Simulation summary

| formula | symmetry | system | method | remark | result | lab value |
|---|---|---|---|---|---|---|
| NbW2SnS8 | P-6m2 | neutral tin on the sulfur site (Sn_S) (site 1 of 4), 36-site supercell | GFN1-xTB (tight binding) | doubtful: it relaxed to a cell whose proportions differ from the given one's by over 8% | average DOS within approximately ±0.4 eV of the Fermi level 0.381 states/eV per atom | - |
| RuNi | P4/mmm | - | DFT-r2SCAN | - | calculated band gap Eg 0.0 eV | - |
| Au2O3 | Fdd2 | - | HSE06@PBE | - | calculated smallest direct gap 2.678 eV | - |
| AlCo3 | Pm-3m | - | DFT (LDA) | - | average DOS within approximately ±0.4 eV of the Fermi level 1.598 states/eV per atom; spin polarization around the Fermi energy -21.18 %; isotropic shear modulus μ (Hill approximation) 94.56 GPa; Hill-averaged Young's modulus 250.7 GPa; maximum local spin moment 0.428 μB; ΔH_mix from the Fm-3m end members Al and Co -249.4 meV atom⁻¹ | - |
| CuBiOTe | P4/nmm | neutral copper on the tellurium site (Cu_Te), 32 atoms per supercell, pure elements as reference | PW91 | doubtful: it includes the strain energy of another functional's geometry | formation energy 2.0 eV | - |
| ordered Al0.5In0.5N | Pmc2_1 | - | DFT-PBEsol | - | average volume per atom 13 Å³/atom | - |
| Zr2GeSiO8 | I-4 | neutral vacancy on the oxygen sublattice (V_O) (next to 1 Si), 24-site supercell | HSE06@PBE | - | calculated largest spacing between adjacent energy levels near the Fermi level 3.221 eV; calculated energy of the lowest unoccupied state relative to the highest occupied state 3.221 eV | - |
| TiCrI6 | R3 | sheet, 2 layers | r2SCAN+rVV10 | - | maximum local spin moment 3.177 μB | - |
| PbO | P4/nmm | - | HSE06@PBE | - | calculated band gap Eg 2.0 eV | band gap 1.94 eV (an indirect gap, at 300 K, by optical absorption, on a single crystal) |
| ordered Hf0.5Ti0.5Si | R-3m | - | DFT-PBEsol | - | a-axis lattice constant 3.786 angstrom; unit-cell parameter c 16.58 angstrom; calculated density 6.841 g/cm^3; mean distance to the closest neighbouring atom 2.557 angstrom; separation of the closest pair of atoms 2.527 angstrom | - |
| Bi2Sb4Se2Te7 | C2/m | - | PET-OMat-S+D3(BJ) (machine-learned potential) | without LO-TO splitting | top zone-centre optical mode 168 cm^-1 | - |
| (11-20) HCdOCl surface | P6_3mc | d_slab = 9.1 Å | DFT (LDA) | - | ionization potential (IP) 7.2 eV | - |
| delta-GaSe | P6_3mc | two-dimensional crystal, 1-layer slab | DFT (LDA) | - | me* 0.14 m_0 | - |
| GaAlP2 | P3m1 | (11-20) surface, 7.8 Å film | DFT-PBE | - | ionization potential (IP) 5.7 eV | - |
| ordered Ge1.5Si1.5N4 | R-3m | neutral vacancy on the silicon sublattice (V_Si), 28-site supercell | DFT-PBEsol | - | average outward movement of the atoms coordinating the defect site 0.169 angstrom; largest displacement of a host atom 0.273 angstrom | - |
| (100) ordered Hf0.5Zr0.5O2 surface | Pmmn | d_slab = 7.1 Å | DFT (LDA) | - | calculated smallest direct gap 3.482 eV | - |